Simulation summary

TiZn4SiO8 (F-43m)
functional: CHGNet 0.3.0 (machine-learned potential)
G_Hill: 40.24 GPa
isotropic Young's modulus in the Voigt–Reuss–Hill (VRH) scheme: 112.3 GPa
c11: 207.6 GPa
c12: 163.9 GPa
c44: 60.54 GPa
highest phonon frequency at q = 0 for the cell used in the calculation: 744.3 cm^-1

PdCoFe2 (P4/mmm)
functional: PET-OMat-S (machine-learned potential)
remark: without LO-TO splitting
highest Γ-point phonon frequency: 243 cm^-1

TiZrSi4 (110) (F222), 8.6-Å-thick slab
functional: PBE
work function Φ: 3.97 eV

HfRuB (P-62m)
functional: r2SCAN
remark: doubtful: the average over energy may be far from the value at the Fermi level itself, and can even change the other way
electronic density of states near the Fermi level (within about 0.4 eV): 0.209 states/eV per atom

Ga2TeSe (P-3m1), ultrathin sheet, 4 layers thick
functional: HSE06@PBE
computed direct gap E_g,dir: 1.335 eV
experimental value: GaTe0.5Se0.5 (alloy, monoclinic, C2/m): band gap 1.8 eV (nanostructure, photoluminescence)

Ti4Ge2Ni3Si3 (C2)
functional: r2SCAN
electronic density of states near the Fermi level (within about 0.4 eV): 0.716 states/eV per atom

CaBaF2Cl2 (Imma)
functional: PET-MAD-S 1.6 (machine-learned potential)
formation energy: -3.56 eV/atom

AlGaAs2 (P2/m)
functional: PBE+D3
computed HOMO-LUMO energy gap ΔE_HL: 0.165 eV

CsNiCl3-type CdCsBr3 (10-10), 19.8-Å-thick slab
functional: LDA
electron affinity χ: 3.19 eV

Li2CdPd (Fm-3m), Ga substituting for Pd, 1 in 8
functional: r2SCAN
ΔE_sub: 0.43 eV

clinopyroxene MgGeO3
functional: LDA
computed direct gap E_g,dir: 2.565 eV
experimental value: MgGeO3 (Pbca): optical gap 5.68 eV (polycrystal, 295 K, diffuse reflectance)

CrB-type YGe (010) (Cmcm), 10.8-Å-thick slab
functional: PBE
surface energy: 0.95 J m⁻²